- monoclinic GeSi₃O₈ (No. 12), (100)-plane biaxial strain: -3%: PET-MAD-S 1.6 (machine-learned potential) cell volume per atom 7.9 Å³ per atom
- tetragonal NbAg (No. 129), biaxially strained by +1% in the (001) plane, cell otherwise fixed: DFT-PBE DOS within ~0.2 eV of EF 0.789 states/eV per atom, average Fermi velocity 4.009 10⁵ m/s
- 3C-silver, at 6 GPa: DFT-PBE cell volume per atom 16.9 Å³ per atom; vs experimental value: Ag (Fm-3m) at ambient pressure: volume = 16.87 Å³/atom (diffraction)
- rhombohedral ZrGe₂N₄ (No. 160), +3% axial strain along [0001] at fixed cross-section: DFT-HSE06 computed lowest direct band-gap energy E_dir 1.775 eV
- A-lanthanum oxide, (0001)-plane biaxial strain: -0.5%: DFT-PBE cell volume per atom 16.5 Å³ per atom; vs experimental value: unstrained La2O3 (Ia-3): volume = 18.62 Å³/atom (diffraction)
- Ge4C (I-4m2): PET-OMat-S (machine-learned potential) (remark: without LO-TO splitting) highest phonon wavenumber at q = 0 (without LO–TO splitting) 538 1/cm
- C11b tungsten disilicide, [100] axis strained uniaxially by -2%: rev-vdW-DF2 (remark: without LO-TO splitting) highest phonon wavenumber at q = 0 (without LO–TO splitting) 439 1/cm; vs experimental value: WSi2 (I4/mmm): highest zone-centre phonon = 450 cm⁻¹ (film, Raman scattering)
- antifluorite potassium selenide: GW (G0W0 from PBE) computed lowest direct band-gap energy E_dir 4.117 eV